DFT results

CuAu-ordered GaAlN2 (P-4m2), +3% shear strain between [110] and [001] | DFT-PBEsol | static relative permittivity: 9.4
Ba4CuCrO6 (Cmcm) | PBE+U | a-axis lattice constant: 12.89 angstrom | length of lattice vector b: 5.836 angstrom | lattice parameter c: 11.79 angstrom
Au4N3Cl3 (C2) | DFT-PBEsol | calculated direct gap E_g,dir: 0.769 eV
HfZr2NbO8 (R-3m), under 7.5 GPa | r2SCAN+rVV10 (remark: doubtful) | density of states within about 0.4 eV of the Fermi energy: 0.318 states/eV per atom
PbHfO3 (P4mm), -1.6% uniaxial strain along [001] | DFT-PBEsol | atomic volume: 13.9 Å³ per atom [measured: unstrained PbHfO3 (Pbam): volume = 14.10 Å³/atom (100 K, diffraction)]
SnGeSi4O12 (C2), biaxially strained by -1.6% in the (001) plane | RPBE | CBM effective mass: 0.81 m0
ZnSnS2 (P-6m2) | rev-vdW-DF2 (remark: doubtful) | directional harmonic mean hole mass ⟨1/m_h*⟩⁻¹: 0.511 m0
Pb2CuTeO6 (I4/m), +2% biaxial strain in the (001) plane | DFT-HSE06 | largest single-site spin moment (m_max): 0.782 μ_B
In3Ga2AlP6 (P3m1), biaxially strained by -2.4% in the (0001) plane | HSE06@PBE | calculated direct gap E_g,dir: 1.686 eV
ordered Sn2.5Ge0.5C2 (R3m), biaxially strained by -1.5% in the (0001) plane | rev-vdW-DF2 | a-axis lattice constant: 3.615 angstrom | lattice parameter c: 47.87 angstrom | volumetric mass density: 6.566 g/cm3 | mean nearest-neighbour distance: 2.244 angstrom | minimum distance from Ge to its nearest neighbors: 2.594 angstrom | longest Ge bond length in the first coordination shell: 2.706 angstrom
LiPdGaH6 (P-31c) | PET-MAD-S 1.6 (machine-learned potential) | shear modulus (VRH average): 28.91 GPa | polycrystalline Young's modulus (Hill): 74.33 GPa | C11: 92.46 GPa | C12: 53.33 GPa | C13: 32.88 GPa | C33: 98.05 GPa
B2 RuZr (Pm-3m) | SCAN | formation enthalpy: -0.82 eV per atom [measured: formation enthalpy = -150 kJ/mol (calorimetry)]